Computed values

Within PET-OMat-S (machine-learned potential), BaRhIrGa2 (I-4m2) (remark: without LO-TO splitting) is found to have a top zone-centre optical mode of 236 1/cm.
As measured, unstrained LiNbO3 (R-3) has a highest zone-centre phonon of 738 cm⁻¹ (powder, Raman scattering). Within r²SCAN, trigonal lithium niobate ((0001)-plane biaxial strain: -1%) (remark: without LO-TO splitting) is found to have a top zone-centre optical mode of 893 1/cm.
Within MACE-MPA-0 (machine-learned potential), Ag2SnSb (Fm-3m, No. 225) (remark: without LO-TO splitting) is found to have a top zone-centre optical mode of 65 1/cm.
ordered BaSe0.25Te0.75 (Pmmm, No. 47) ((001)-plane biaxial strain: -0.8%) was studied in r2SCAN+D4 (remark: without LO-TO splitting), where its top zone-centre optical mode equals 123 1/cm.
Experimentally, InNbO4 (P2/c) has a highest zone-centre phonon of 817 cm⁻¹ (powder, Raman spectroscopy). Within GGA-PBEsol, indium niobate (F-43m, No. 216) (remark: without LO-TO splitting) is found to have a top zone-centre optical mode of 973 1/cm.
beta-aluminum titanate (-2.4% [010] uniaxial strain) was studied in GGA-PBEsol (remark: without LO-TO splitting), where its top zone-centre optical mode equals 896 1/cm.
W2NbSb (P4_2/mmc, No. 131) was studied in GGA-PBEsol (remark: without LO-TO splitting), where its top zone-centre optical mode equals 310 1/cm.
PbGe2Si5 (Cm) (on the lattice of Sn2PbSi5) was studied in PET-MAD-S 1.6 (machine-learned potential) (remark: without LO-TO splitting), where its top zone-centre optical mode equals 431 1/cm.
In2Ga3As4Sb (R3m, No. 160) (biaxially strained by +2% in the (0001) plane, cell otherwise fixed) was studied in r²SCAN (remark: without LO-TO splitting), where its top zone-centre optical mode equals 246 1/cm.
Within GFN1-xTB (tight binding), ordered Sn0.25Si0.75 (Imm2, No. 44) (-1.6% [001] uniaxial strain) (remark: without LO-TO splitting) is found to have a top zone-centre optical mode of 465 1/cm.
Na3VS3Se (R3m, No. 160) (in the unit cell of Ag3VS3Se) was studied in r²SCAN (remark: without LO-TO splitting), where its top zone-centre optical mode equals 496 1/cm.
BaCu2O3 (Cmmm, No. 65) was studied in LDA (remark: without LO-TO splitting), where its top zone-centre optical mode equals 638 1/cm.